Calculated properties

Compound  Symmetry  System  Functional  Result  experiment
Ca2Mo3O8  P-1  -  r²SCAN+U+rVV10  shear elastic modulus 48 GPa; modulus of elasticity 129 GPa  -
K₅AgO₂S  P4/mmm  -  r²SCAN+rVV10  K0 29 GPa  -
BaHI  P4/nmm  -  r²SCAN+rVV10  shear elastic modulus 18 GPa; modulus of elasticity 44 GPa  -
Y₂NiOs₃Si₄  P4̄m2  -  r²SCAN  ρ 9.40 g/cm³; formation energy with respect to competing phases 18 meV per atom; cohesive energy 6.38 eV per atom; N(EF) 0.45 per eV per atom  -
Ni13Ir8B8  Fm-3m  -  r²SCAN  largest local moment 1.05 μB; net magnetization 0.17 T; abs((N_↑ − N_↓)/(N_↑ + N_↓)) at EF 43 %  -
MnCo₆B₃  P6₃mc  -  r²SCAN  largest local moment 2.92 μB; net magnetization 1.41 T; abs((N_↑ − N_↓)/(N_↑ + N_↓)) at EF 39 %; ferromagnetic stabilization energy relative to the lowest competing magnetic order 61 meV per magnetic atom  -
LiGdOSe  P4/nmm  -  r²SCAN  atomic volume 17 Å3/atom  -
PdSn₂ (102)  I4₁/acd  -  r²SCAN  work function 4.4 eV  -
CaLu₂O₄  Pnma  site: Lu  an estimate of Ce³⁺'s light (r²SCAN+U ΔSCF and a learned potential's force constants)  estimated Stokes shift for trivalent cerium 0.32 eV; estimated FWHM of each of the two Ce³⁺ emission bands at 300 K 241 meV  -
V5S4  I4/m  -  r²SCAN  largest local moment 1.36 μB; net magnetization 0.00 T  -
Zn3N2  Pnma  -  HSE06  calculated band-gap energy 0.0 eV  Zn3N2 (Ia-3): optical gap = 1.25 eV (film, optical transmission)
Ti₂Pd₅ (111̄)  C2/c  -  r²SCAN  E_surf 1.8 J/m2  -
KCuIn₂O₄  P3̄m1  -  HSEsol  calculated minimum vertical gap between the valence and conduction bands 2.84 eV; calculated fundamental gap including spin–orbit effects 1.81 eV; ρ 6.01 g/cm³; formation energy with respect to competing phases 0 meV per atom  -
MgSiO₃  Pbcn  -  r²SCAN  shear elastic modulus 69 GPa; modulus of elasticity 174 GPa  shear modulus = 63 GPa (protoenstatite, 298 K, isotropic average); MgSiO3 (phase not stated): Young's modulus = 90 GPa (ceramic)
LiSr₇GdMg₇O₁₆  Pm  -  r²SCAN  atomic volume 13 Å3/atom  -
LaYI₂Cl₄  C2  -  an estimate of Ce³⁺'s light (r²SCAN+U ΔSCF and a learned potential's force constants)  estimated Stokes shift for trivalent cerium 0.13 eV; estimated FWHM of each of the two Ce³⁺ emission bands at 300 K 138 meV  -
ReTc₃O (0001)  P3̄m1  -  r²SCAN  E_surf 0.0 J/m2  -
Ba₈BiZn₄W₃O₂₄  Pm3̄m  -  r²SCAN  ρ 7.61 g/cm³; formation energy with respect to competing phases 18 meV per atom; cohesive energy 5.40 eV per atom; N(EF) 0.35 per eV per atom  -
Na₂HgGeO₄  Pc  -  r²SCAN  net magnetic moment μ 0.0 μ_B/atom  -
Sn3Ge20  Pm-3n  -  r²SCAN+rVV10  atomic volume 27 Å3/atom  -
CsSbSe₃  Immm  -  r²SCAN+rVV10  net magnetic moment μ 0.0 μ_B/atom  -
Sc3InN2  P63/mmc  -  r²SCAN+rVV10  atomic volume 15 Å3/atom  -
Ba₂Sr₃V₃O₁₃  P6₃/m  -  r²SCAN+U  net magnetic moment μ 0.0 μ_B/atom  -
Mn₂Ni₄InGa (112)  P4/mmm  -  r²SCAN  E_surf 1.6 J/m2  -